Simulation summary

formula & space group & method & remark & highest spin magnetic moment among all atomic sites [Bohr magnetons] & observed \\
\hline
yavapaiite-type BaMoP$_{2}$O$_{8}$ & - & PBEsol & doubtful: differences from other cells or methods may come from unequal k-meshes, smearings or other settings & 1.665 & ordered moment = 1.42 μB (monoclinic yavapaiite-type, for Mo, 1.5 K, neutron powder diffraction) \\
CuNiInF6 & P42nm & PBE+U & - & 1.830 & - \\